First-principles data

At the r2SCAN50 level, wolframite-type GaTaO4 [P2/c] shows a calculated largest gap near E_F of 8.644 eV and a calculated energy gap between occupied and unoccupied states of 8.644 eV. In the lab, it shows a band gap of 4.61 eV (powder, diffuse reflectance). At the DFT-LDA level, the (11-20) trigonal AgInTe2 surface [P3m1] (4.6 Å slab) shows an E_vac − E_VBM of 5.56 eV. At the SOGGA level, the (001) orthorhombic NaCuF3 surface [Pnma] (10.7 Å slab) (remark: doubtful) shows an electron affinity of 5.72 eV. According to r2SCAN+SOC, orthorhombic Ca2Rh4NiB4 [Fmmm] has a density of states N(E) averaged over approximately E_F ± 0.4 eV of 0.171 states/eV per atom. At the PET-MAD-S 1.6 (machine-learned potential) level, a neutral S vacancy defect (next to 1 Mo and 2 W) in orthorhombic W2TiMoS8 [Pmm2] (24-atom cell, μ_i = μ_i(pure element)) (remark: doubtful: it includes the strain energy of another functional's geometry) shows a formation energy of 3.45 eV. According to PET-OMat-S (machine-learned potential), trigonal Hf2Ni4ZnAl [P-3m1] (remark: without LO-TO splitting) has a maximum zone-center phonon frequency (no LO-TO splitting) of 356 cm⁻¹. According to r2SCAN meta-GGA, a Zn-on-Au substitution in cubic La3Au3Sb4 [I-43d] (1 in every 12 substituted) has a lattice parameter a of 10.21 Å, an average bond length at the dopant site (8 nearest neighbors) of 2.973 Å and an atomic volume change ΔΩ/Ω_0 of -0.195 %. At the r2SCAN+rVV10 level, Ni12CrGe5 [C2/m] (close pair) shows a density of states N(E) averaged over approximately E_F ± 0.4 eV of 0.645 states/eV per atom, a spin polarization near the Fermi level of 11.81 %, a total spin magnetic moment of the cell of 8.239 μ_B, a maximum site-projected spin moment of 2.934 μ_B and a binding energy E_b of the defect pair (negative for attraction) of -0.029 eV.